Task: estimate the PET-OMat-S+D3(BJ) (machine-learned potential) result for Sn2Pt2S7Se (Cm).
Answer: cell volume per atom 20.9 Å3/atom

Q: What does MEAM (force field) give for CoFe (Imma, no. 74)?
A: The cell volume per atom is 11.6 Å3/atom.
As measured, CoFe (Pm-3m) has a volume of 11.66 Å³/atom (diffraction).

Task: estimate the RPBE result for Cu3Au-type Cu₃Pt.
Answer: cell volume per atom 13.4 Å3/atom

Task: estimate the MACE-MPA-0+D3(BJ) (machine-learned potential) result for ZrSn₂S₆ (C2/m, no. 12).
Answer: cell volume per atom 22.2 Å3/atom

Q: What does DFT-PBE give for HfTaSi (Fmmm)?
A: The cell volume per atom is 17.3 Å3/atom.

Q: What does DFT-PBE give for Cd2MgZn3O6 (Cm)?
A: The cell volume per atom is 13.8 Å3/atom.

Q: What does DFT-r2SCAN give for Mo₃NiB₃ (Cmcm, no. 63)?
A: The cell volume per atom is 10.2 Å3/atom.

Task: estimate the DFT-r2SCAN result for ordered KCl₀.₆Br₀.₄ (C2/m, no. 12).
Answer: cell volume per atom 33.0 Å3/atom

Q: What does DFT-PBEsol give for Sc₂V (P6̄m2, no. 187)?
A: The cell volume per atom is 19.0 Å3/atom.

Task: estimate the DFT-PBEsol result for Sc₂Pt₃Si₂ (Pbam, no. 55).
Answer: cell volume per atom 15.8 Å3/atom
In experiments on it, the volume is 15.87 Å³/atom (298 K, diffraction).

Task: estimate the DFT-PBEsol result for InB₃N₂P₂ (Cm, no. 8).
Answer: cell volume per atom 13.0 Å3/atom

Q: What does DFT (LDA) give for TiSn₄S₁₀ (C2/m, no. 12)?
A: The cell volume per atom is 20.7 Å3/atom.

Task: estimate the PBE+D3(BJ) result for HfSeTe (P3m1).
Answer: cell volume per atom 26.4 Å3/atom

Task: estimate the DFT-PBE result for Ca₃AsPO₈ (R3m, no. 160).
Answer: cell volume per atom 12.6 Å3/atom

Task: estimate the SevenNet-0 (machine-learned potential) result for Mn₂CoZnF₈ (P2/m, no. 10).
Answer: cell volume per atom 13.0 Å3/atom

Q: What does PET-OMat-S (machine-learned potential) give for MnCo3 (P4/mmm)?
A: The cell volume per atom is 11.4 Å3/atom.

Q: What does MACE-MPA-0 (machine-learned potential) give for Cu₂CdSn (P6̄m2, no. 187)?
A: The cell volume per atom is 19.2 Å3/atom.

Q: What does PBEsol+D3 give for GaInN2 (P3m1)?
A: The cell volume per atom is 13.4 Å3/atom.

Q: What does DFT-PBE give for InGa3Al2P6 (P1)?
A: The cell volume per atom is 21.7 Å3/atom.

Q: What does DFT-PBE give for Sn4GeC3 (P-43m)?
A: The cell volume per atom is 19.4 Å3/atom.

Task: estimate the MACE-MPA-0+D3(BJ) (machine-learned potential) result for ordered RbK₀.₅Na₀.₅S₃ (Cm, no. 8).
Answer: cell volume per atom 27.2 Å3/atom

Q: What does DFT-PBEsol give for Al₃P₂As (P3m1, no. 156)?
A: The cell volume per atom is 21.3 Å3/atom.

Q: What does DFT-PBEsol give for FeTi₂S₄ (C2/m, no. 12)?
A: The cell volume per atom is 14.7 Å3/atom.

Q: What does MACE-MPA-0 (machine-learned potential) give for Ni₂Au (C2/m, no. 12)?
A: The cell volume per atom is 13.5 Å3/atom.